First-principles data

Hf2CN [P4/mmm], (110) surface, 9.2 Å film; DFT (r2SCAN); D(E) averaged from about 0.2 eV below to about 0.2 eV above E_F 0.174 states/eV per atom
MgZn₃O₄ [#156]; HSE03; theoretical electronic band gap 2.7 eV; vs lab value: MgZn3O4 (alloy, P63mc): band gap 3.83 eV (film, optical absorption)